First-principles data

Ga4TeSe3 [P3m1] was studied in r2SCAN+rVV10, where its computed minimum direct band gap equals 1.037 eV.

GeSi7 [R3m] was studied in PET-OMAD-S (machine-learned potential), where its ΔH_f equals 0.00 eV atom⁻¹.

Measurements on unstrained AlN (P63mc) find a density of 3.3 g/cm³ (ceramic, 99% purity). B1 aluminum nitride (-3% biaxial strain in the (110) plane) was studied in r²SCAN, where its ρ_calc equals 4.333 g/cc, its mean nearest-neighbour (NN) spacing equals 1.962 Å, its shortest N–neighbor distance in the first coordination shell equals 1.962 Å, its d_max from N to its first coordination shell equals 2.002 Å and its (110) out-of-plane strain equals 0.909 %.

Within rev-vdW-DF2, Ge2VSbTe5 [P3m1] (-0.8% biaxial strain in the (0001) plane) is found to have a lattice parameter along the a axis of 4.127 Å, a lattice parameter c of 16.79 Å, a ρ_calc of 6.410 g/cc, a mean nearest-neighbour (NN) spacing of 2.867 Å, a shortest Te–neighbor distance in the first coordination shell of 2.757 Å and a d_max from Te to its first coordination shell of 3.082 Å.

CdHgSe2 [P-4m2] (+1% biaxial strain in the (001) plane) was studied in r²SCAN, where its mean atomic volume equals 29.5 Å³/atom.

NaTiAs [P4/nmm] was studied in PET-OMat-S (machine-learned potential) (remark: without LO-TO splitting), where its highest-frequency Γ mode without LO–TO splitting equals 291 cm⁻¹.

Experimentally, unstrained CdMnTe2 (alloy, F-43m) has a band gap of 2.1 eV (293 K, optical absorption edge). Within HSE06, CdMnTe2 [Cm] (+3% uniaxial strain along [100]) is found to have a computed bandgap of 2.17 eV.

Within rev-vdW-DF2, VWN2 [Imm2] (+2% biaxial strain in the (010) plane) is found to have a density of electronic states g(E) within roughly 0.2 eV on either side of the Fermi level of 0.534 states/eV per atom and an average Fermi velocity of 3.642 10⁵ m/s.

Within HSE06@PBE, PbSnO2 [P4mm] is found to have a computed bandgap of 1.23 eV.

Within WC, Pt7Si4 [Imm2] is found to have a density of electronic states g(E) within roughly 0.4 eV on either side of the Fermi level of 0.321 states/eV per atom.

Within PBEsol, InGaNAs [P3m1] (+1% biaxial strain in the (11-20) plane) is found to have a mean atomic volume of 19.0 Å³/atom.

In2AlN2As [Pm] (-0.8% biaxial strain in the (010) plane) was studied in revPBE, where its density of electronic states g(E) within roughly 0.4 eV on either side of the Fermi level equals 0.095 states/eV per atom.

PtPd5 [Pmmm] was studied in EAM (force field), where its lowest optical-branch frequency at the BZ center (negative for an imaginary mode) equals 60.55 cm⁻¹.

Within r²SCAN, V2H [C222] (-1.6% biaxial strain in the (100) plane) is found to have a density of electronic states g(E) within roughly 0.2 eV on either side of the Fermi level of 0.618 states/eV per atom, an average Fermi velocity of 3.458 10⁵ m/s, an elastic strain energy of 5.640 meV per atom and an average in-plane stress (tensile positive) of -6.106 GPa.

In the lab, Pt (Fm-3m) at ambient pressure shows a band gap of 0 eV (a metal, no gap). Within PBE, platinum (at 15 GPa) is found to have a computed bandgap of 0.00 eV.

MgCdGa4O8 [F-43m] (-1% biaxial strain in the (001) plane) was studied in SevenNet-0+D3(BJ) (machine-learned potential), where its elastic strain energy equals 1.048 meV per atom and its average in-plane stress (tensile positive) equals -1.504 GPa.

Within PBEsol, MoFe [Cmme] (+1% uniaxial strain along [100]) is found to have a d_max from Mo to its first coordination shell of 3.134 Å and a ⟨ε_⊥⟩ of -0.373 %.

Within PBE+D3(BJ), Al3As2Sb [I-4m2] is found to have a harmonic average of the effective mass of holes over crystal directions of 0.215 mₑ, a G_H of 35.74 GPa, a VRH-averaged elastic modulus E of 90.82 GPa, a C11 of 121.5 GPa and a C12 of 27.26 GPa.

A sheet of TiSnSSe3 (+2% uniaxial strain along a shortest lattice vector) was studied in LDA, where its WF equals 5.65 eV.

Ni6Ge2P [P-62m] was studied in PBEsol, where its lattice parameter along the a axis equals 6.099 Å, its lattice parameter c equals 3.173 Å, its ρ_calc equals 8.585 g/cc, its mean nearest-neighbour (NN) spacing equals 2.279 Å, its shortest Ni–neighbor distance in the first coordination shell equals 2.208 Å and its d_max from Ni to its first coordination shell equals 2.728 Å.

Within PBEsol, W2VN3 [C2/m] is found to have a mean atomic volume of 9.6 Å³/atom.

Within r2SCAN+rVV10, GaBN2 [Pmm2] is found to have a mean atomic volume of 11.1 Å³/atom.

In experiments on GaN (F-43m), the C11 is 285 GPa (4.7 K, picosecond acoustics). In experiments on GaN (F-43m), the Young's modulus is 293 GPa (film, Berkovich nanoindentation), the C12 is 149 GPa (film, 515 nm, 295 K, surface Brillouin scattering) and the C44 is 157.7 GPa (film, 515 nm, 295 K, surface Brillouin scattering). In experiments on GaN (hexagonal, P63mc), the shear modulus is 121 GPa (Voigt average of measured single-crystal stiffnesses). zinc-blende GaN [F-43m] was studied in PBE+rVV10L, where its G_H equals 102.8 GPa, its VRH-averaged elastic modulus E equals 258.0 GPa, its C11 equals 255.9 GPa, its C12 equals 135.7 GPa and its C44 equals 147.1 GPa.

RbMnSb [P4/nmm] (+1.5% biaxial strain in the (001) plane) was studied in PBEsol, where its magnetic moment equals 0.00 μB/atom.

In2GaAlO6 [R3] (+3% biaxial strain in the (10-10) plane) was studied in SevenNet-0+D3(BJ) (machine-learned potential), where its mean atomic volume equals 11.4 Å³/atom.

InAlSe3 [C2/m] (+4.5% uniaxial strain along [100], other dimensions held) was studied in PBEsol, where its elastic strain energy equals 9.358 meV per atom and its applied uniaxial stress (σ > 0 for tension) equals 2.744 GPa.

EuCo9Au4 [I4/mcm] was studied in PBE+U, where its maximum atom-resolved spin moment equals 6.740 μ_B.

Experimentally, Pt3Fe (Pm-3m) has an ordered moment of 3.3 μB (for Fe, neutron diffraction). Pt3Fe [Cmmm] was studied in PBE, where its density of electronic states g(E) within roughly 0.2 eV on either side of the Fermi level equals 0.959 states/eV per atom, its average Fermi velocity equals 3.851 10⁵ m/s, its DOS spin polarization near E_F equals -33.96 % and its maximum atom-resolved spin moment equals 3.167 μ_B.

Within rVV10, tau-Ti2Co21B6 is found to have a magnetic moment of 0.65 μB/atom.

Ga3PAs2 [P3m1] was studied in r²SCAN, where its elastic-constant Debye temperature T_D equals 375.9 K.

Within PBE, cubic antiperovskite ZnCNi3 (on the lattice of MgCNi3) is found to have a density of electronic states g(E) within roughly 0.2 eV on either side of the Fermi level of 0.861 states/eV per atom, a maximum atom-resolved spin moment of 0.000 μ_B, a directionally averaged bare plasma frequency of 3.400 eV and a product of resistivity and electron mean free path, averaged over directions of 11.26 10⁻¹⁶ Ω m².

PtCo2Si6 [Immm] was studied in PBEsol, where its ΔH_f equals -0.55 eV atom⁻¹.